{"compound": "Pd2CuSn intermetallic", "space_group": "P4/mmm, No. 123", "method": "DFT (PBEsol)", "density of states within about 0.2 eV of the Fermi level [states/eV per atom]": 0.390, "mean Fermi velocity [10⁵ m/s]": 6.948}
{"compound": "HfFe4Pd", "space_group": "F-43m", "method": "HSE06 hybrid DFT", "density of states within about 0.2 eV of the Fermi level [states/eV per atom]": 0.459, "spin polarisation near the Fermi level [%]": -27.03, "shear modulus (Hill average) [GPa]": 73.13, "Young's modulus (Hill average) [GPa]": 186.9, "elastic constant C11 [GPa]": 228.3, "elastic constant C12 [GPa]": 96.00}
{"compound": "In2O3 (indium oxide)", "space_group": "Cmcm, No. 63", "method": "DFT (PBEsol)", "mean electron effective mass [m_e]": 0.11, "measured": "In2O3 (Ia-3): electron mass = 0.3 m_e (density-of-states)"}
{"compound": "platinum phosphide (Pt2P)", "space_group": "I4/mcm, No. 140", "system": "on the lattice of Ni2P", "method": "HSE06 hybrid DFT", "calculated band gap [eV]": 0.00}
{"compound": "CrCoPt2 intermetallic", "space_group": "P4/mmm, No. 123", "system": "+4.5% biaxial strain in the (001) plane, other dimensions held", "method": "MGGAC", "net magnetic moment [μB/atom]": 1.41}
{"compound": "C2H9N11O8", "space_group": "C2/c, No. 15", "system": "at 1 GPa", "method": "DFT-LDA", "calculated smallest direct gap [eV]": 2.854}
{"compound": "titanium hafnium vanadium oxide (TiHf2VO8)", "space_group": "C222, No. 21", "system": "-2% biaxial strain in the (100) plane", "method": "DFT (PBEsol)", "net magnetic moment [μB/atom]": 0.08}
{"compound": "chromium manganese selenide (CrMnSe4)", "space_group": "C2/m, No. 12", "method": "r2SCAN+rVV10", "density of states within about 0.2 eV of the Fermi level [states/eV per atom]": 0.326, "spin polarisation near the Fermi level [%]": 48.76, "shear modulus (Hill average) [GPa]": 20.92, "Young's modulus (Hill average) [GPa]": 54.17, "largest spin moment on one atom [μB]": 3.352, "Poisson's ratio (Hill average)": 0.294}
{"compound": "NbNi2Fe intermetallic", "space_group": "P4/mmm, No. 123", "method": "r2SCAN meta-GGA", "formation energy [eV/atom]": 0.01}
{"compound": "potassium magnesium hydride (K2MgH4)", "space_group": "I4/mmm, No. 139", "method": "DFT (PBEsol)", "lowest optical phonon at the zone centre (negative if imaginary) [cm⁻¹]": 112.1, "mean electronic relative permittivity": 3.284, "long-wavelength refractive index (mean over directions)": 1.812, "birefringence (extraordinary less ordinary index)": -0.031}
{"compound": "Cd6TeSe5", "space_group": "P1, No. 1", "method": "HSE06 hybrid DFT", "remark": "doubtful", "calculated smallest direct gap [eV]": 1.044}
{"compound": "CdScBi", "space_group": "P4/nmm", "method": "DFT (PBEsol)", "formation energy [eV/atom]": -0.38}
{"compound": "Na2LiBi3ZrS8", "space_group": "C2/m, No. 12", "method": "HSE06 hybrid DFT", "volume [Å³/atom]": 24.1}
{"compound": "Pb3MgSe4", "space_group": "R-3m", "system": "-0.75% uniaxial strain along [1-100]", "method": "PET-OMAD-S (machine-learned potential)", "energy relative to the unstrained cell [meV/atom]": 0.183, "uniaxial stress, positive in tension [GPa]": -0.301}
{"compound": "lead tin mercury telluride (PbSn2HgTe4)", "space_group": "Cmmm, No. 65", "method": "r2SCAN meta-GGA", "density [g/cm³]": 7.536, "mean distance to the nearest neighbour [Å]": 3.140}
{"compound": "ordered PbSe0.5Te0.5", "space_group": "R-3m, No. 166", "method": "AM05", "remark": "doubtful: it includes the strain energy of another functional's geometry", "energy relative to the Imma order [meV/atom]": -13.31}
{"compound": "scandium bismuth antimonide (Sc2BiSb)", "space_group": "P-6m2, No. 187", "method": "r2SCAN meta-GGA", "density of states within about 0.4 eV of the Fermi level [states/eV per atom]": 0.219, "energy relative to the P3m1 order with 25% unlike pairs [meV/atom]": 0.119}
{"compound": "EuRuAs", "space_group": "P4/nmm", "method": "rVV10+SOC", "calculated band gap [eV]": 0.00}
{"compound": "Ga5Al3TeSe7", "space_group": "P3m1, No. 156", "system": "at 6 GPa", "method": "HSE06+D3", "calculated smallest direct gap [eV]": 1.712, "hole mass (harmonic mean over directions) [m_e]": 0.274}
{"compound": "sodium titanium nitride (Na2TiN2)", "space_group": "P-3m1, No. 164", "method": "r2SCAN meta-GGA", "volume [Å³/atom]": 15.0}
{"compound": "PbTaNO2", "space_group": "P4/mmm, No. 123", "method": "DFT-LDA", "volume [Å³/atom]": 12.9}
{"compound": "Ti2Se", "space_group": "P63/mmc", "system": "on the lattice of Hf2Se", "method": "PET-MAD-S 1.6 (machine-learned potential)", "shear modulus (Hill average) [GPa]": 51.75, "Young's modulus (Hill average) [GPa]": 121.3, "elastic constant C11 [GPa]": 121.1, "elastic constant C12 [GPa]": 22.51, "elastic constant C13 [GPa]": 27.06, "elastic constant C33 [GPa]": 165.5}
{"compound": "GeC", "space_group": "P63/mmc", "method": "evGW0@r2SCAN", "calculated band gap [eV]": 0.92}
{"compound": "TiPt3Li2 intermetallic", "space_group": "Cmmm, No. 65", "system": "on the lattice of TiPt3Au2", "method": "r2SCAN meta-GGA", "mean distance to the nearest neighbour [Å]": 2.773, "mean distance from the Li site to its 12 nearest neighbours [Å]": 2.818}
{"compound": "C4N5O3", "space_group": "P-1, No. 2", "system": "at 4.5 GPa", "method": "r2SCAN+D3(BJ)", "lattice constant a [Å]": 3.771, "lattice constant b [Å]": 7.412, "lattice constant c [Å]": 9.051, "density [g/cm³]": 2.311, "mean distance to the nearest neighbour [Å]": 1.319}
{"compound": "C8H6CrSe4", "space_group": "P-1, No. 2", "method": "rVV10", "remark": "doubtful", "hole mass (harmonic mean over directions) [m_e]": 1.914}
{"compound": "magnesium hafnium nitride (MgHf3N4)", "space_group": "Pm-3m, No. 221", "method": "rSCAN", "volume [Å³/atom]": 11.1}
{"compound": "K2PtF6 (potassium hexafluoroplatinate(IV))", "space_group": "P-3m1, No. 164", "method": "PET-MAD-S 1.6 (machine-learned potential)", "volume [Å³/atom]": 14.6, "measured": "volume = 14.81 Å³/atom (diffraction)"}
{"compound": "Ge6Se5Te", "space_group": "C2/m, No. 12", "system": "+3% uniaxial strain along [100]", "method": "r2SCAN meta-GGA", "remark": "doubtful: the cells may differ in a second way, such as a distortion that only some of them made, so their differences needn't come from the stated change", "energy relative to the unstrained cell [meV/atom]": 4.537, "uniaxial stress, positive in tension [GPa]": 1.159}
{"compound": "RhCu2Al3 intermetallic", "space_group": "P-3m1, No. 164", "method": "optB86b-vdW", "formation energy [eV/atom]": -0.51}
{"compound": "SiSSe", "space_group": "Ima2, No. 46", "method": "MGGAC", "calculated smallest direct gap [eV]": 3.387}
{"compound": "Co3Ni4Pt", "space_group": "P2/m", "method": "r2SCAN meta-GGA", "remark": "doubtful: it includes the strain energy of another functional's geometry", "formation energy [eV/atom]": -0.04}